Simulation summary

In the lab, GeSe (orthorhombic (GeS-type, Pnma)) shows an ionisation energy of 5.47 eV (photoemission). With HSE06@PBE, we obtain for a sheet of α-GeSe (space group Pnma) (2 layers) a VBM depth below vacuum of 4.8 eV. Calculations on a (11-20)-oriented surface of Si2GeSn (space group P3m1, no. 156) (H-passivated thin film, t = 6.2 Å) with HSEsol yield a VBM depth below vacuum of 5.5 eV.